Calculated properties

formula & symmetry & method & remark & result & lab value \\
\hline
K$_2$Ce$_2$NpS$_6$ & C2/m, monoclinic & HSE06 & - & calculated E$_g$^dir 2.36 eV & - \\
perovskite PrRuO$_3$ & - & HSE06 & 4f levels left out & calculated E$_g$^dir 1.70 eV & - \\
SiO$_2$ (silica) & P2/c, monoclinic & r²SCAN & - & calculated E$_g$^dir 6.55 eV & SiO2 (P42/mnm): optical gap 8.75 eV (single crystal, 290 K, optical absorption threshold) \\
Fr2EuF4 & I4/mmm & HSE06 & - & calculated E$_g$^dir 1.06 eV & - \\
GdTeI & Pmmn, orthorhombic & HSE06 & - & calculated E$_g$^dir 2.15 eV; calculated E$_g$^SOC 1.88 eV & - \\
MoICl$_3$ & Cc, monoclinic & HSE06 & - & calculated E$_g$^dir 0.26 eV & - \\
CaV(AsO$_4$)$_2$ & C2/m, monoclinic & HSE06 & - & calculated E$_g$^dir 3.31 eV & - \\
CeCmV$_2$O$_8$ & I-4m2, tetragonal & r2SCAN+U & - & calculated E$_g$^dir 0.33 eV; calculated E$_g$^SOC 0.28 eV & - \\
RbAc$_5$Se$_8$ & I-4, tetragonal & r2SCAN+rVV10 & - & calculated E$_g$^dir 2.42 eV; calculated E$_g$^SOC 2.25 eV & - \\
C$_{17}$H$_{11}$CoN$_3$O$_4$ & Pc, monoclinic & HSE06 & - & calculated E$_g$^dir 3.32 eV & - \\
CsHgNbCl6 & P312 & HSE06 & - & calculated E$_g$^dir 1.64 eV; calculated E$_g$^SOC 1.57 eV; calculated minimum vertical band gap in the presence of SOC 1.62 eV & - \\
Y$_2$S$_3$ (yttrium(III) sulfide) & R-3c, rhombohedral & HSE06 & - & calculated E$_g$^dir 3.69 eV; calculated E$_g$^SOC 3.41 eV & Y2S3 (monoclinic, P21/m): band gap 2.58 eV \\